Calculated properties

Crystal & Symmetry & System & Theory & Result & experimental value \\
\hline
InSn & Cmme & -3% biaxial strain in the (100) plane & DFT-PBE & unit-cell parameter a 4.797 angstrom; b-axis lattice constant 4.498 angstrom; lattice parameter c 10.24 angstrom; density ρ 7.021 g cm⁻³; average nearest-neighbor distance ⟨d$_{NN}$⟩ 3.288 angstrom; smallest first-neighbour distance of indium 3.288 angstrom & - \\
FePtSb & P-62m & at 2 GPa & DFT-PBE & unit-cell parameter a 7.619 angstrom; lattice parameter c 3.005 angstrom; density ρ 12.29 g cm⁻³; average nearest-neighbor distance ⟨d$_{NN}$⟩ 2.683 angstrom; smallest first-neighbour distance of antimony 2.641 angstrom; longest Sb–X distance (X = first-shell neighbor) 3.005 angstrom & - \\
alpha-lithium nitride & - & -0.5% uniaxial strain along [0001] & DFT-PBEsol & unit-cell parameter a 3.610 angstrom; lattice parameter c 3.830 angstrom; density ρ 1.338 g cm⁻³; average nearest-neighbor distance ⟨d$_{NN}$⟩ 2.000 angstrom; smallest first-neighbour distance of nitrogen 1.915 angstrom; longest N–X distance (X = first-shell neighbor) 2.084 angstrom & unstrained Li3N (P6/mmm): a = 3.677, c = 3.881 Å (diffraction), density = 1.3 g/cm³ \\
LaZnTl & P63/mmc & - & DFT-PBEsol & unit-cell parameter a 4.744 angstrom; lattice parameter c 7.736 angstrom; density ρ 9.000 g cm⁻³; average nearest-neighbor distance ⟨d$_{NN}$⟩ 2.944 angstrom & - \\
VSnSe4 & P-3m1 & spins ferromagnetic & PBE+D3(BJ) & unit-cell parameter a 3.650 angstrom; lattice parameter c 11.64 angstrom; density ρ 6.004 g cm⁻³; average nearest-neighbor distance ⟨d$_{NN}$⟩ 2.613 angstrom & - \\
manganese telluride (MnTe) & P6$_{3}$/mmc & +2.4% biaxial strain in the (0001) plane & DFT-PBEsol & unit-cell parameter a 4.068 angstrom; lattice parameter c 6.072 angstrom; density ρ 6.968 g cm⁻³; average nearest-neighbor distance ⟨d$_{NN}$⟩ 2.796 angstrom; smallest first-neighbour distance of manganese 2.796 angstrom; longest Mn–X distance (X = first-shell neighbor) 3.036 angstrom & unstrained MnTe (NiAs type, P63/mmc): a = 4.132, c = 6.712 Å; unstrained MnTe (hexagonal, P63/mmc): density = 6 g/cm³ (298 K) \\
HoMnB$_{3}$C & Pbam & - & DFT-PBE & unit-cell parameter a 5.746 angstrom; b-axis lattice constant 11.02 angstrom; lattice parameter c 3.459 angstrom & - \\
NdNi3Sn9 & R32 & - & DFT-PBE & unit-cell parameter a 7.860 angstrom; lattice parameter c 34.40 angstrom & - \\